First-principles data

1. tetragonal BaSnF4 in No. 129, ultrathin sheet, N = 2 layers: PBE+D3(BJ) electron affinity 2.11 eV
2. orthorhombic LiAgCl2 in No. 31, +0.5% biaxial strain in the (001) plane: optB88-vdW computed maximum bandgap in the neighbourhood of the Fermi energy 2.305 eV, computed energy separation between the highest filled and lowest empty states 2.305 eV
3. hexagonal HfC in No. 186, (11-20) face, 9.4 Å thick layer: PET-OMAD-S (machine-learned potential) surface energy σ 2.01 J m⁻²; vs expt.: HfC (phase not stated): mean surface energy = 1.825 J/m² (1773 K, multiphase equilibrium)
4. brookite TiO2 in Pbca: PBEsol computed minimum direct band gap 2.307 eV; vs expt.: band gap = 3.2 eV (brookite)
5. 4H-NbSe2 in P-6m2: r2SCAN+D3(BJ) volume 21.8 Å3/atom; vs expt.: volume = 22.24 Å³/atom (diffraction)
6. hexagonal close-packed Pt, (10-10) face, 4.8 Å thick layer: PBEsol (remark: doubtful: it includes the strain energy of another functional's geometry) surface energy σ 1.72 J m⁻²; vs expt.: Pt (Fm-3m): mean surface energy = 2.28 J/m² (at the melting point)
7. Sc4AlGaN6 in C2/m: r2SCAN+D3(BJ) bulk modulus B 225 GPa
8. trigonal In2GaSb3 in No. 156, indium-site silicon (Si(In)) (site 1 of 2), substitution level 1/8: PBEsol (remark: doubtful) electronic density of states near the Fermi level (within about 0.4 eV) 0.140 states/eV per atom
9. Ag2CuAl2, (001) film, about 9 Å thick ({110} on the underlying tetragonal axes), with Pt for the outermost Ag: optB88-vdW E_vac − EF 4.77 eV
10. cubic ScAl3N4 in No. 221, neutral vacant nitrogen site (Va(N)) (next to 4 Al and 2 Sc), 32-site supercell: HSEsol computed maximum bandgap in the neighbourhood of the Fermi energy 2.339 eV, computed energy separation between the highest filled and lowest empty states 0.000 eV
11. trigonal Zn7InS8 in No. 156, intermediate pair: PBEsol (remark: doubtful: the moment doesn't fit the electron count, so bands are partly filled on this k-mesh) net magnetic moment of the simulation cell (spin only) 1.071 μ_B, largest atomic spin magnetic moment 0.108 μ_B
12. rhombohedral perovskite BiAlO3, aluminum-site mercury (Hg(Al)), substitution level 1/8: r2SCAN+rVV10 net magnetic moment of the simulation cell (spin only) 1 μ_B, largest atomic spin magnetic moment 0.187 μ_B